Calculated properties

- 1T-hafnium(IV) selenide (space group P-3m1, No. 164), -0.5% (0001) biaxial strain: HSE06@PBE calculated minimum direct band gap 2.183 eV; vs experiment: unstrained HfSe2 (1T, P-3m1): smallest direct gap = 2.02 eV (reflectivity)